Simulation summary

DFT-PBE run on monoclinic ordered Sc0.5In0.5N [No. 6] finished: calculated band gap = 1.51 eV
PBE0 run on trigonal ordered W0.5Mo0.5SSe [No. 156], ε_biax = +1.5% in the (0001) plane finished: calculated band gap = 1.73 eV [experimental value: W0.5Mo0.5SSe (alloy, P63/mmc): optical gap 1.74 eV (nanostructure, UV-Vis absorbance)]
WC run on orthorhombic Ba2 Hf2 O5 S1 [No. 47] finished: calculated smallest direct gap = 2.283 eV
MACE-MPA-0 (machine-learned potential) run on rhombohedral Mg1 Mn1 Se2 [No. 160] (remark: not the ground state) finished: bulk modulus = 45 GPa
DFT-PBE run on orthorhombic Hf1 N1 Zr1 [No. 65], -3.6% biaxial strain parallel to (100), zero out-of-plane strain finished: mean distance to the nearest neighbour = 2.198 Å, shortest distance from Zr to its first shell of neighbours = 2.187 Å, longest distance from Zr to its first shell of neighbours = 2.191 Å
rigid-ion Morse (force field) run on pseudobrookite ferric titanate, ε_biax = -1.5% in the (100) plane finished: volume = 10.9 Å³ per atom [experimental value: unstrained Fe2TiO5 (Cmcm): volume 11.32 Å³/atom (diffraction)]
DFT (r2SCAN) run on B2 ScCu [No. 221] finished: density of states within about 0.2 eV of the Fermi level = 0.630 states/eV per atom, mean Fermi velocity = 5.387 10⁵ m/s
DFT-PBEsol run on tetragonal Al3 Mo1 [No. 139] (remark: without LO-TO splitting) finished: top optical phonon = 379 cm⁻¹
DFT-PBEsol run on tetragonal Al1 La2 O6 Ru1 [No. 123], 8 GPa finished: change in volume = -3.429 %
PBE+D3(BJ) run on CdI2-type nickel ditelluride finished: lattice constant a = 3.836 Å, lattice constant c = 5.119 Å, density = 7.990 g/cm³, mean distance to the nearest neighbour = 2.575 Å, shortest distance from Te to its first shell of neighbours = 2.575 Å, longest distance from Te to its first shell of neighbours = 2.575 Å [experimental value: a = 3.869, c = 5.308 Å (melonite, cadmium iodide type), density 7.575 g/cm³ (melonite, X-ray density)]
PBE+U run on Sr2TiMnO6 [P4/mmm], at 12 GPa (remark: not the ground state) finished: net moment = 0.30 μB per atom
DFT-PBE run on Lu4NiAl12 [Im-3m] finished: largest spin moment on one atom = 0.000 μB
MACE-MPA-0 (machine-learned potential) run on orthorhombic Cu3 Ir1 [No. 65], 4 GPa finished: volume = 12.7 Å³ per atom
GW (G0W0 from PBE) run on orthorhombic O6 Pb1 Sr1 Ti2 [No. 25], using the BaPbTi2O6 cell parameters finished: calculated smallest direct gap = 4.000 eV
PBE+D3(BJ) run on hexagonal ordered AlSe0.5S0.5 [No. 187] finished: density = 2.990 g/cm³, mean distance to the nearest neighbour = 2.382 Å, lattice constant a = 3.637 Å, lattice constant c = 15.99 Å, mean distance from the Al site to its 4 nearest neighbours = 2.428 Å
DFT-PBEsol run on tetragonal LaOF [P4/nmm] finished: lowest optical phonon at the zone centre (negative if imaginary) = -47.43 cm⁻¹, mean electronic relative permittivity = 3.731, long-wavelength refractive index (mean over directions) = 1.932, birefringence (extraordinary less ordinary index) = -0.097